PET-OMat-S (machine-learned potential) run on MnCr3Ga4 [P4/mmm, tetragonal] finished: volume = 14.1 Å³ per atom
HSE06 run on LuSb2O4Cl [P4/mmm] finished: volume = 15.3 Å³ per atom
optB88-vdW run on SnGe5Se5Te [P3m1, trigonal] finished: volume = 25.3 Å³ per atom
PBE+U run on MnHgCoF6 [P42nm, tetragonal] finished: volume = 14.4 Å³ per atom
PBEsol run on Cd3Y4Fe2 [P2/m, monoclinic], spin polarisation off finished: volume = 21.9 Å³ per atom
rev-vdW-DF2 run on InGa2TeSe2 [P3m1, trigonal], pressurized to 1.5 GPa finished: volume = 27.1 Å³ per atom
PET-OMat-S (machine-learned potential) run on Ta2TiVC3 [Cm, monoclinic] finished: volume = 11.8 Å³ per atom
MACE-MPA-0 (machine-learned potential) run on Ti4SnSiC2 [P-6m2, hexagonal], +1% [11-20] uniaxial strain finished: volume = 14.0 Å³ per atom
PBEsol run on Sc2RuPd [Fm-3m] finished: volume = 16.5 Å³ per atom
PBEsol run on Cd2SnPbP3Sb [P1] finished: volume = 27.9 Å³ per atom
r²SCAN run on Sr2RhCdN [P4/mmm, tetragonal] finished: volume = 22.9 Å³ per atom
SOGGA run on AgCuZnGeTe4 [I-4, tetragonal], -1% biaxial strain parallel to (001) finished: volume = 27.6 Å³ per atom
rev-vdW-DF2 run on InSbTe3 [Cmc21, orthorhombic] finished: volume = 32.6 Å³ per atom
SevenNet-l3i5 (machine-learned potential) run on In2SnTe [I-42d, tetragonal] finished: volume = 38.6 Å³ per atom
r²SCAN run on MnFeHfSn2 [I-4m2, tetragonal] finished: volume = 19.2 Å³ per atom
GFN1-xTB (tight binding) run on rutile TiO2 [P42/mnm, tetragonal] finished: volume = 9.3 Å³ per atom [measured: volume 10.38 Å³/atom (diffraction)]
CHGNet 0.3.0 (machine-learned potential) run on ε-Bi2O3 [Pccn, orthorhombic] (remark: doubtful: it relaxed to a cell whose proportions differ from the given one's by over 8%) finished: volume = 20.2 Å³ per atom [measured: volume 17.62 Å³/atom (293 K, diffraction)]
PET-OMAD-S (machine-learned potential) run on AgAlO2 [P63/mmc, hexagonal], -1.2% biaxial strain parallel to (11-20) finished: volume = 10.8 Å³ per atom [measured: unstrained AgAlO2 (P63/mmc): volume 11.09 Å³/atom (diffraction)]
PET-MAD-S 1.6 (machine-learned potential) run on LiVO3 [R-3] finished: volume = 9.7 Å³ per atom
vdW-DF-C09 run on Sr2LaTaO6 [R-3] finished: volume = 15.1 Å³ per atom
PBEsol run on HfTa2TiO8 [P2/m, monoclinic], pressurized to 2.5 GPa (remark: doubtful) finished: volume = 11.4 Å³ per atom
PET-OMat-S (machine-learned potential) run on Hf2Co2Zn [P4/mbm, tetragonal] finished: volume = 15.7 Å³ per atom
HSE06 run on Pt2Zn [P63/mmc, hexagonal] finished: volume = 14.8 Å³ per atom
PET-OMAD-S (machine-learned potential) run on Ga3AlBAs5 [R3m, rhombohedral] finished: volume = 20.9 Å³ per atom
HSE06 run on CdHg3Se3Te [Amm2, orthorhombic] finished: volume = 30.8 Å³ per atom
PET-OMat-S (machine-learned potential) run on CsTiSe2 [C2/c, monoclinic] finished: volume = 37.5 Å³ per atom
PBEsol run on CrAg3Te4 [Ima2] finished: volume = 25.8 Å³ per atom
SevenNet-0 (machine-learned potential) run on FePd6Sb [P4/mmm], -1.5% biaxial strain in the (001) plane finished: volume = 15.6 Å³ per atom
r²SCAN run on Ni4InSn2Sb [Pmm2] finished: volume = 16.2 Å³ per atom
MACE-MPA-0 (machine-learned potential) run on BaBi2Sc2O7 [R32, rhombohedral] finished: volume = 21.2 Å³ per atom
PET-OMat-S (machine-learned potential) run on Ti3Co4Ag [R-3m, rhombohedral] finished: volume = 13.2 Å³ per atom
PBEsol run on Sc4Pd3Zn [P4/mmm] finished: volume = 17.5 Å³ per atom